When a film, in (100) orientation, of ZrPdSb2 (roughly 8 angstroms thick, using the ordered phase's crystallographic axes) is calculated with DFT-PBEsol, the a-axis length is 4.229 Å, the b-axis lattice constant is 9.215 Å, the ⟨d_NN⟩ is 2.775 Å and the thickness excluding van der Waals radii is 6.835 Å.
When a Se_{Ga} center in 3C-GaP (x_Se = 6.25%) is calculated with PBEsol+SOC, the net spin magnetisation per cell is 0.996 μ_B, the maximum local spin moment is 0.202 μ_B and the max. abs. orbital moment on a single atom is 0.000 μ_B.
We ran DFT-r2SCAN on the (010) surface of Lu4Hf3O12 (P-1) (12.1 Å film) and found that its E_vac − E_CBM is 2.08 eV.
We ran r²SCANh on Ag4AlGa3Se8 (P1) and found that its calculated band gap is 1.75 eV.
We ran MACE-MPA-0 (machine-learned potential) on a (001)-oriented In2PdSc surface (#63) (10.9 Å thick) and found that its surface energy σ is 1.04 J/m².
In experiments on undoped MgGeO3 (Pbca), the optical gap is 5.68 eV (polycrystal, 295 K, diffuse reflectance). When a Hf_{Mg} center in MgGeO3 ilmenite (substituted fraction x = 1/8) is calculated with r²SCANh, the calculated max. energy gap near E_F is 3.098 eV and the calculated energy gap between occupied and unoccupied states is 2.418 eV.
When a (110)-oriented HfCu2Rb2Te4 surface (#12) (11.9 Å thick) is calculated with r²SCAN+SOC, the E_vac − E_CBM is 3.47 eV.
We ran r²SCAN+D3(BJ) on an atomically thin sheet of ordered WS0.5Te1.5 (#6) (1-layer slab) and found that its ⟨d_NN⟩ is 2.627 Å, its thickness excluding van der Waals radii is 4.168 Å, its a-axis length is 3.402 Å and its b-axis lattice constant is 6.048 Å.
When a (100)-oriented IrCs2Cl4Br2 surface (#139) (3.7 Å thick) is calculated with N12, the workfunction is 5.66 eV.
When GaRhSb (#216) is calculated with revTPSS, the electronic density of states near the Fermi level (within about 0.4 eV) is 0.395 states/eV per atom.
We ran r²SCAN+SOC on Rh6LaSi4 (#187) and found that its electronic density of states near the Fermi level (within about 0.4 eV) is 0.347 states/eV per atom.
We ran DFT-HSE06 on a (101)-oriented BiAu3Mg2 surface (#123) (6.3 Å thick) (remark: doubtful) and found that its electronic density of states near the Fermi level (within about 0.2 eV) is 0.336 states/eV per atom.
We ran DFT-PBEsol on a Sc_{Al} center in 2H-AlCuO2 (substituted fraction x = 1/8) and found that its calculated max. energy gap near E_F is 1.973 eV and its calculated energy gap between occupied and unoccupied states is 1.973 eV.
We ran DFT (LDA) on TiZrN2H2 (#99) and found that its enthalpy of mixing ΔH_mix from the P4/nmm end members ZrNH and TiNH is 24.93 meV per atom.
We ran DFT-r2SCAN on a Cd_{Pt} center in L1₁-ordered CuPt (x_Cd = 25%) and found that its a-axis length is 2.776 Å, its lattice parameter c is 12.66 Å, its avg. dopant–NN distance (12 neighbors) is 2.713 Å and its volumetric strain based on volume per atom is 3.436 %.
We ran r²SCAN+rVV10 on ScSiTe3 (P-31m) (remark: doubtful: it includes the strain energy of another functional's geometry) and found that its ΔH_f is -0.80 eV/atom.
We ran DFT-PBEsol on CrAgTeF2 (#10) and found that its electronic density of states near the Fermi level (within about 0.4 eV) is 0.262 states/eV per atom, its spin polarization near the Fermi level is 57.10 % and its maximum local spin moment is 2.859 μ_B.
When CoIrHfSc (#216) is calculated with DFT-r2SCAN, the electronic density of states near the Fermi level (within about 0.4 eV) is 0.338 states/eV per atom, the spin polarization near the Fermi level is 63.86 % and the maximum local spin moment is 1.482 μ_B.
We ran DFT-r2SCAN on Ni5Ru (#38) and found that its a-axis length is 4.094 Å, its b-axis lattice constant is 2.514 Å, its lattice parameter c is 13.04 Å, its ρ is 9.761 g/cm³, its ⟨d_NN⟩ is 2.467 Å and its mean interatomic distance between nickel and its 12 nearest neighbouring atoms is 2.506 Å.
When a (010)-oriented Ag5Pd6Mg surface (#65) (18.0 Å thick) is calculated with DFT-r2SCAN, the ⟨d_NN⟩ is 2.769 Å, the film thickness measured between the outermost atomic centers is 16.44 Å and the separation of the closest pair of atoms is 2.687 Å.
When a Ta_{Cr} center (site 3 of 3) in Cr5Ba5O14 (#164) (substituted fraction x = 1/5) is calculated with DFT-HSE06 (remark: not the ground state), the maximum local spin moment is 2.834 μ_B.
When ScYLa2O6 (#14) is calculated with DFT-HSE06, the calculated band gap is 6.12 eV.
When Ca2ScPd3As4 (P-4m2) is calculated with DFT-HSE06, the electronic density of states near the Fermi level (within about 0.4 eV) is 0.321 states/eV per atom.
We ran DFT (LDA) on the (110) surface of TiV2Mo (Fm-3m) (8.6 Å film) and found that its workfunction is 4.24 eV.